Computed values

SCAN run on ordered Sn0.75Ge0.25S0.25Se1.75, 2D form (remark: doubtful) finished: electron affinity = 5.45 eV
PET-OMAD-S+D3(BJ) (machine-learned potential) run on Li6SbBi (R-3m) finished: volume per atom = 16.2 Å³/atom
DFT (PBE) run on monoclinic O5PSb (Cc), same cell size and shape as AsPO5 finished: ⟨dNN⟩ = 1.666 Å, mean distance between the antimony site and the 4 closest atoms = 1.915 Å
PET-OMat-S (machine-learned potential) run on A15 Nb3Pt finished: volume per atom = 17.6 Å³/atom [measured: volume = 16.96 Å³/atom (diffraction)]
r2SCAN+rVV10 run on orthorhombic NiRb2Te2 (Immm), +1% uniaxial deformation along [010] finished: strain energy = 0.335 meV per atom, σ (uniaxial, tension positive) = 0.323 GPa
DFT (PBE) run on rhombohedral CSiTaV (R3m) finished: volume per atom = 13.0 Å³/atom
vdW-DF-cx run on hexagonal MoNbTe4 (P-6m2), +1.2% isotropic strain within the (0001) plane finished: density of electronic states g(E) within roughly 0.2 eV on either side of the Fermi level = 0.537 states/eV per atom
PBE+D3(BJ) run on monoclinic NbPtS2Se2 (P2/m) finished: density = 6.926 g/cm³, ⟨dNN⟩ = 2.474 Å, lattice parameter a = 5.634 Å, lattice parameter b = 3.541 Å, cell length c = 6.138 Å, cell angle beta (conventional cell) = 92.98 deg
DFT (PBE) run on MgCd2SeTe2 (P3m1) finished: lattice parameter a = 4.559 Å, cell length c = 11.10 Å, density = 4.847 g/cm³, ⟨dNN⟩ = 2.733 Å
PBE0@PBE run on cubic HfO3Sr (Pm-3m), under 9 GPa finished: calculated bandgap energy = 6.31 eV [measured: HfO3Sr (cubic perovskite, Pm-3m) at ambient pressure: band gap = 6.1 eV]
rSCAN run on trigonal In6NP3Sb2 (P3m1) (remark: doubtful: the k-mesh, or the interpolation on it, may be too coarse) finished: density of electronic states g(E) within roughly 0.4 eV on either side of the Fermi level = 0.073 states/eV per atom
LAK run on 2H-S2W, -1.5% uniaxial deformation along [11-20] (remark: doubtful) finished: electron effective mass m* = 0.53 m_e
SevenNet-l3i5 (machine-learned potential) run on hexagonal MoN (P6_3mc) finished: frequency of the lowest Γ-point optical mode (negative values denote imaginary frequencies) = 47.56 1/cm
HSE06@PBE run on rhombohedral CdGeIn2O6 (R3) finished: calculated bandgap energy = 2.58 eV
PET-OMAD-S (machine-learned potential) run on tetragonal BrClH2Sr2 (P4mm) finished: compression modulus = 37 GPa
PET-OMAD-S (machine-learned potential) run on YScAlN3 (Cm) (remark: without LO-TO splitting) finished: maximum zone-center phonon frequency (no LO-TO splitting) = 671 1/cm